Calculated properties

RuNi2Pt2Pd (P4/mmm), +1% (001) biaxial strain by SCAN+rVV10 → net moment 0.3 μB per atom
Nb6Mo5Ti (Immm) by PET-OMat-S (machine-learned potential) (remark: without LO-TO splitting) → top optical phonon 252 cm⁻¹
SiHCl3 (P6_3), at 2 GPa by rVV10 → volume 21 Å³ per atom
Mo3Rh2Cu3 (R32) by DFT-r2SCAN → density of states within about 0.2 eV of the Fermi level 0.735 states/eV per atom, shear modulus (Hill average) 78.82 GPa, Young's modulus (Hill average) 211.1 GPa, elastic constant C11 338.0 GPa, elastic constant C12 150.6 GPa, elastic constant C13 167.2 GPa
AlAu3O6 (P-1) by DFT-r2SCAN → transverse speed of sound in a polycrystal 2.246 km/s, elastic Debye temperature 326.2 K
Ir3Ni (R-3m) by TM → net moment 0.1 μB per atom
In6GaAs6Sb (R3m), on the lattice of In6GaP6Sb by r2SCAN-L → calculated band gap 0.0 eV
monoclinic BaBiO3 (C2/m), -3% axial strain in the [001] direction by DFT-HSE06 → lattice constant a 10.55 Å, lattice constant b 6.214 Å, lattice constant c 5.997 Å, density 8.052 g/cm³, mean distance to the nearest neighbour 2.228 Å, shortest distance from O to its first shell of neighbours 2.094 Å [experiment: BaBiO3 (monoclinic distorted perovskite, C2/m): a = 6.182, b = 6.136, c = 8.663 Å (ceramic, 300 K, X-ray powder diffraction, on the paper's own axes); unstrained BaBiO3 (orthorhombic): density 7.88 g/cm³]
PdS6Br2 (P-1), -1% uniaxial strain along [001] by SOGGA11-X → calculated band gap 4.0 eV
MoPd3Si5 (P3m1) by DFT-r2SCAN → volume 16 Å³ per atom
LaNiNb2O7Cl (P4/mmm) by DFT-r2SCAN → density 5.004 g/cm³, mean distance to the nearest neighbour 2.048 Å, lattice constant a 3.851 Å, lattice constant c 11.88 Å, mean distance from the Ni site to its 2 nearest neighbours 1.866 Å
2H delafossite InAgO2 by r2SCAN-L → volume 15 Å³ per atom [experiment: InAgO2 (R-3m): volume 14.63 Å³/atom (diffraction)]
Fe5Co6Ga (Cmmm) by DFT-HSE06 → density of states within about 0.4 eV of the Fermi level 0.135 states/eV per atom, spin polarisation near the Fermi level 80.07 %, largest spin moment on one atom 3.244 μB
Sc5CoGa4 (P4/mmm), -2% (001) biaxial strain by MS-PBEl → calculated band gap 0.0 eV
Sr2FeO4 (I4/mmm), spins up-up-down-down by DFT-PBEsol (remark: doubtful) → energy relative to the parallel start 89.02 meV per Fe atom
Na3LaCl6 (R3) by DFT-r2SCAN → energy of formation -2.3 eV per atom